According to r²SCAN, CoPtNi2Ag4 [No. 107] has a volume per atom of 15 Å³/atom.

At the r²SCAN level, ZnWN2 [No. 194] shows a lattice parameter a of 2.904 Å, a lattice constant c of 10.77 Å, a density of 11.71 g/cm3 and a mean nearest-neighbour distance of 2.135 Å.

According to r²SCAN, KGaBr6 [No. 1] has a θD from the mean sound velocity of 88.67 K.

According to PET-OMat-S (machine-learned potential), W3GaC2 [No. 194] has a lowest zone-center optical phonon frequency (negative if imaginary) of 39.63 1/cm.

At the r2SCAN+SOC level, UNiBi2 [No. 129] (remark: not the ground state) shows a mean density of states in a window of roughly ±0.2 eV centred on EF of 0.833 states/eV per atom, a largest local spin magnetic moment μ_spin of 2.265 Bohr magnetons and a maximum on-site orbital magnetic moment (absolute value) of 1.295 Bohr magnetons.

According to HSEsol, PdAu4 [No. 71] has a volume per atom of 16 Å³/atom.

At the HSE06 level, InGa6As7 [R3m] shows a theoretical Eg (direct) of 0.960 eV.

According to G0W0+BSE, Mo3WO12 [No. 8] (+3% biaxial strain parallel to (001), zero out-of-plane strain) has an EB of the lowest-lying direct exciton of 0.901 eV and a BSE refractive index at 589 nm of 2.280.

At the MS0 level, CrAsSiO [Pmmn] (spins up-up-down-down) (remark: doubtful: the cell may not be fully relaxed) shows a mean density of states in a window of roughly ±0.4 eV centred on EF of 0.269 states/eV per atom and a largest local spin magnetic moment μ_spin of 3.568 Bohr magnetons.

According to GFN1-xTB (tight binding), MoW6 [No. 12] has a G_Hill of 127.4 GPa, a Hill-averaged Young's modulus of 326.2 GPa, a Poisson's ratio from the Hill-averaged bulk and shear moduli of 0.281, an aggregate compressional wave velocity VP of 5.034 km s⁻¹, a S-wave velocity of the polycrystalline material of 2.779 km s⁻¹ and a θD from the mean sound velocity of 356.9 K.

According to r²SCAN, MnAu9Ni2 [No. 123] has a mean density of states in a window of roughly ±0.4 eV centred on EF of 0.691 states/eV per atom, a DOS spin polarization near EF of 24.16 % and a largest local spin magnetic moment μ_spin of 4.278 Bohr magnetons.

At the SevenNet-l3i5 (machine-learned potential) level, NaScO2 [R-3m] shows a volume per atom of 15 Å³/atom. Measurements on NaScO2 (R-3m) find a volume of 11.77 Å³/atom (diffraction).